DFT results

| formula | symmetry | case | theory | remark | result | experiment |
|---|---|---|---|---|---|---|
| V$_{2}$TaNbC$_{4}$ | Pmmm | - | GGA-PBEsol | - | lowest optical phonon at the zone centre (negative if imaginary) 87.49 cm⁻¹ | - |
| MnTe$_{2}$ (manganese ditelluride) | P6$_{3}$/mmc | - | rVV10 | not the ground state | density of states within about 0.2 eV of the Fermi level 0.593 states/eV per atom; spin polarisation near the Fermi level 16.96 %; shear modulus (Hill average) 15.83 GPa; Young's modulus (Hill average) 41.24 GPa; elastic constant C11 70.58 GPa; elastic constant C12 22.46 GPa | - |
| VPd3 | Pm-3m | +0.75% uniaxial strain along [111] | LAK | not the ground state; doubtful | net magnetic moment 0.37 μB per atom | - |
| HfSn$_{2}$S$_{6}$ | R$\bar{3}$ | at 2 GPa | rVV10 | without LO-TO splitting | highest zone-center phonon frequency 322 cm⁻¹ | - |
| YCo2Ni2Sn | Cmmm | - | GGA-PBEsol | - | bulk modulus 147 GPa | - |
| PtZn$_{2}$Cu$_{4}$ | I4/mmm | - | MACE-MPA-0 (machine-learned potential) | - | shear modulus (Hill average) 45.66 GPa; Young's modulus (Hill average) 121.6 GPa; elastic constant C11 224.1 GPa; elastic constant C12 49.42 GPa; elastic constant C13 94.50 GPa; elastic constant C33 157.2 GPa | - |
| triclinic CaGe$_{2}$O$_{5}$ | - | - | HISS | - | volume 11.2 Å³ per atom | volume = 11.35 Å³/atom (diffraction) |
| ordered InTe$_{0.75}$S$_{0.25}$ | Pm | - | GGA-PBEsol | - | shear modulus (Hill average) 17.41 GPa; Young's modulus (Hill average) 43.80 GPa; highest zone-centre vibration of the computed cell 262.3 cm⁻¹; energy of mixing from InS and InTe in the Pnnm structure 23.85 meV/atom; Poisson's ratio (Hill average) 0.258; longitudinal speed of sound in a polycrystal 2.903 km/s | - |